Calculated properties

Calculations on the (10-10) surface of wurtzite MgTe (P63mc) (8.0 Å film) with HSE06@PBE yield an electron affinity of 3.09 eV.
Calculations on an isolated sheet of NbSnS₃Se (Cm) (layer count 1) with rVV10 yield an electron affinity of 5.63 eV.
Calculations on the (11-20) facet of cadmium zinc oxide CdZn₂O₃ (P3m1) (film thickness 5.1 Å) with DFT-PBE yield an electron affinity of 4.57 eV.
Calculations on a sheet of SnPtS4 (P2/m) (1 layer) with DFT (LDA) yield an electron affinity of 5.15 eV.
With WC, we obtain for the (010) facet of tin silicide SnSi₅ (Imm2) (17.8-Å-thick slab passivated with hydrogen) an electron affinity of 3.68 eV.
Calculations on a slab cut parallel to the (110) plane of indium phosphide InP (roughly 8 Å in thickness, outermost P sites occupied by As) with DFT-HSE06 yield an electron affinity of 3.61 eV.
Calculations on an isolated sheet of molybdenum sulfide MoS₂ with revPBE yield an electron affinity of 4.13 eV.
Calculations on a sheet of MoSSe (P3m1) (3 layers) with rVV10 (remark: doubtful) yield an electron affinity of 4.05 eV.
Calculations on a (010) film of Si2N2O (about 8 Å thick, with Sb for the outermost N) with DFT-PBE yield an electron affinity of 2.73 eV.
With DFT (LDA), we obtain for the (10-10) surface of wurtzite AlAs (P63mc) (10.5 Å film) an electron affinity of 4.05 eV. In the lab, AlAs (F-43m) shows an electron affinity of 3.5 eV (300 K).
Calculations on HgZnSSe(11-20) (P3m1) (film thickness 8.1 Å) with DFT-PBEsol yield an electron affinity of 4.47 eV.
With HSE06@PBE, we obtain for the (110) facet of gallium phosphide GaP (film thickness 3.9 Å) an electron affinity of 3.47 eV. Experiment gives the (110) surface of GaP (F-43m) an electron affinity of 3.74 eV ((110) face, photoemission ionisation energy less the band gap).
With DFT (LDA), we obtain for NaAgClBr(11-20) (R3m) (film thickness 4.1 Å) an electron affinity of 3.17 eV.
Calculations on Zn₅S₃SeTe(100) (Imm2) (film thickness 5.9 Å) with DFT-HSE06 yield an electron affinity of 3.40 eV.
Calculations on the (100) facet of sodium bismuth oxide Na₃BiO₄ (I-42m) (film thickness 7.9 Å) with DFT-r2SCAN yield an electron affinity of 5.03 eV.
With DFT-PBE, we obtain for zinc-blende SnGe(110) (8.6-Å-thick slab passivated with hydrogen) an electron affinity of 3.98 eV.
Calculations on Hg₂ZnS₂Se(11-20) (P3m1) (film thickness 4.2 Å) with HSE06+D4 yield an electron affinity of 3.89 eV.
Calculations on a (110) film of GaSb (about 11 Å thick, with As for the outermost Sb) with PBE+D3(BJ) yield an electron affinity of 4.27 eV.
Calculations on the (110) surface of RbKCl2 (P4/mmm) (16.4 Å film) with DFT-PBE yield an electron affinity of 1.30 eV.
With DFT-PBEsol, we obtain for an isolated sheet of Bi₄Sb₂Te₆S₃ an electron affinity of 4.62 eV.
Calculations on the (10-11) facet of titanium oxide TiO₂ (P3₁21) (film thickness 3.9 Å) with DFT-r2SCAN yield an electron affinity of 4.68 eV. Measurements on TiO2 (rutile, P42/mnm) find an electron affinity of 3.9 eV (approximate).
With PBE+D4, we obtain for monoclinic Ga₂O₃(100) (film thickness 6.1 Å) an electron affinity of 5.02 eV. Experiment gives it an electron affinity of 4 eV (single crystal, (100) face, photoemission spectroscopy).
With DFT-PBEsol, we obtain for the (100) facet of zinc tin oxide ZnSnO₃ (C2/m) (film thickness 19.0 Å) an electron affinity of 5.70 eV.
With DFT-PBEsol, we obtain for the (110) facet of scandium gallium nitride Sc₂GaN₃ (I4/mmm) (film thickness 4.4 Å) an electron affinity of 2.65 eV.